{"compound": "indium niobate (InNbO4)", "space_group": "No. 30", "system": "Ge on the In site, sublattice concentration 1/4", "method": "DFT-HSE06", "remark": "doubtful: a missing or small moment may come from starting with too little spin, or none", "calculated widest gap near the Fermi level [eV]": 4.237, "calculated gap between filled and empty levels [eV]": 0.000}
{"compound": "Al3GaInN5", "space_group": "No. 8", "method": "r²SCAN+rVV10", "calculated widest gap near the Fermi level [eV]": 2.364, "calculated gap between filled and empty levels [eV]": 2.364}
{"compound": "CoF6Li2Na", "space_group": "No. 146", "system": "Zn on the Li site (6-fold site), sublattice concentration 1/8", "method": "PBEsol0", "remark": "doubtful", "calculated widest gap near the Fermi level [eV]": 2.709}
{"compound": "CdCo2F6", "space_group": "No. 162", "method": "HSE12s", "calculated widest gap near the Fermi level [eV]": 4.822, "calculated gap between filled and empty levels [eV]": 4.822, "largest spin moment on one atom [μB]": 2.809}
{"compound": "Ba2GeP2", "space_group": "No. 14", "system": "In on the Ge site, sublattice concentration 1/8", "method": "M11", "remark": "doubtful", "calculated widest gap near the Fermi level [eV]": 4.354, "calculated gap between filled and empty levels [eV]": 4.354}
{"compound": "silicon (Si)", "space_group": "No. 11", "observed": "Si (phase not stated): band gap = 1.12 eV (indirect, intrinsic)", "method": "DFT-r2SCAN", "calculated widest gap near the Fermi level [eV]": 1.015, "calculated gap between filled and empty levels [eV]": 1.015}
{"compound": "LiNiScSi", "space_group": "No. 216", "method": "HLE17", "calculated widest gap near the Fermi level [eV]": 0.496, "calculated gap between filled and empty levels [eV]": 0.496}
{"compound": "wolframite-type ScNbO4", "space_group": "P2/c", "system": "Si substituting for O (next to 2 Nb and 1 Sc), 12.5% Si", "observed": "undoped ScNbO4 (monoclinic wolframite-type, P2/c): band gap = 4.8 eV (powder, UV-vis diffuse reflectance)", "method": "DFT (LDA)", "calculated widest gap near the Fermi level [eV]": 1.727, "calculated gap between filled and empty levels [eV]": 0.657}
{"compound": "actinium oxychloride (AcOCl)", "space_group": "No. 129", "method": "DFT-HSE06", "calculated widest gap near the Fermi level [eV]": 5.799, "calculated gap between filled and empty levels [eV]": 5.799}
{"compound": "Pb4SeTe3", "space_group": "No. 12", "system": "neutral vacancy on the Se sublattice, supercell of 48 atoms", "method": "DFT-HSE06", "calculated widest gap near the Fermi level [eV]": 0.922, "calculated gap between filled and empty levels [eV]": 0.922}
{"compound": "stannite Cu2ZnGeS4", "space_group": "I-42m", "system": "Ni substituting for Cu, 1 in 10", "observed": "undoped Cu2ZnGeS4 (stannite, I-42m): band gap = 2.25 eV (300 K, direct)", "method": "DFT-r2SCAN", "remark": "doubtful: the run may have ended in a false, metastable or unconverged electronic or spin state", "calculated widest gap near the Fermi level [eV]": 0.243, "calculated gap between filled and empty levels [eV]": 0.000}
{"compound": "Ba2IrNbO6", "space_group": "No. 225", "system": "Bi on the Ba site, sublattice concentration 1/8", "method": "DFT-HSE06", "calculated widest gap near the Fermi level [eV]": 2.427, "calculated gap between filled and empty levels [eV]": 0.000, "largest spin moment on one atom [μB]": 0.219}
{"compound": "CsHO", "space_group": "No. 62", "system": "K on the Cs site, sublattice concentration 1/16", "method": "r²SCAN+rVV10", "calculated widest gap near the Fermi level [eV]": 4.393, "calculated gap between filled and empty levels [eV]": 4.393}
{"compound": "Al5InP3Sb3", "space_group": "No. 156", "method": "HISS", "calculated widest gap near the Fermi level [eV]": 0.590, "calculated gap between filled and empty levels [eV]": 0.590}
{"compound": "Br6Na2TlY", "space_group": "No. 146", "method": "DD-RSH-CAM", "calculated widest gap near the Fermi level [eV]": 6.427, "calculated gap between filled and empty levels [eV]": 6.427}
{"compound": "AgGeRhS4", "space_group": "No. 74", "system": "neutral vacancy on the Rh sublattice, supercell of 28 atoms", "method": "r²SCAN+rVV10", "remark": "doubtful: the moment doesn't fit the electron count, so bands are partly filled on this k-mesh", "calculated widest gap near the Fermi level [eV]": 0.424, "calculated gap between filled and empty levels [eV]": 0.000}